Simulation summary

## tetragonal TiAgO₂F (space group #140)
HSE06 results
computed band gap: 2.71 eV

## tetragonal AlAgGeSe₄ (space group #82)
HSE06 results
computed band gap: 1.42 eV
experimental value: AlAgGeSe4 (phase not stated): band gap = 2.02 eV

## rhombohedral Hg₃S₃O₄ (space group #160)
HSE06 results
computed band gap: 3.70 eV

## tetragonal Ca₂BCF₃ (space group #127)
HSE06 results
computed band gap: 0.75 eV

## orthorhombic InS₂H (space group #31)
DD-RSH-CAM with spin-orbit coupling results
computed band gap: 2.22 eV

## hexagonal LaCl₃ (space group #176)
an optimally tuned hybrid with spin-orbit coupling results
computed band gap: 7.25 eV
experimental value: band gap = 7.0 eV

## tetragonal ZnBaO₂ (space group #122)
r²SCAN results
computed band gap: 2.92 eV

## orthorhombic SnNaCl₃ (space group #33)
r2SCAN+rVV10 results
computed band gap: 3.66 eV

## cubic Nb₂Zr (space group #227)
r²SCAN results
computed band gap: 0.00 eV

## tetragonal SnIn₂MgP₄ (space group #111)
G0W0 with spin-orbit coupling results
computed band gap: 1.58 eV

## rhombohedral Sn₂CdCaO₆ (space group #146)
an optimally tuned hybrid with spin-orbit coupling results
computed band gap: 4.28 eV

## cubic Li₆GeBr₈ (space group #225)
DD-RSH-CAM with spin-orbit coupling results
computed band gap: 4.92 eV

## rhombohedral Lu₂HBr₂ (space group #166)
r2SCAN+rVV10 results
computed band gap: 0.00 eV

## AgScS2 (space group R-3m)
HSE06 results
computed band gap: 2.50 eV

## orthorhombic CdLaKAs₂ (space group #36)
HSE06 results
computed band gap: 1.29 eV

## cubic PbZr (space group #225)
r2SCAN+rVV10 results
computed band gap: 0.00 eV

## Na3YBi2 (space group P-3m1)
r²SCAN results
computed band gap: 0.54 eV

## hexagonal ZnCaSi (space group #194)
HSE06 results
computed band gap: 0.00 eV

## TaO2I (space group Cmcm)
HSE06 results
computed band gap: 1.53 eV

## SrAg4Cd2 (space group I4/mmm)
r²SCAN results
computed band gap: 0.00 eV

## rhombohedral WZnPb₂O₆ (space group #146)
r²SCAN results
computed band gap: 2.86 eV

## rhombohedral PdMnLa₂O₆ (space group #148)
HSE06 results
computed band gap: 1.67 eV

## monoclinic RbCO₂Cl (space group #12)
DD-RSH-CAM with spin-orbit coupling results
computed band gap: 8.77 eV

## trigonal ZnAg₄TeO₆ (space group #151)
HSE06 results
computed band gap: 1.17 eV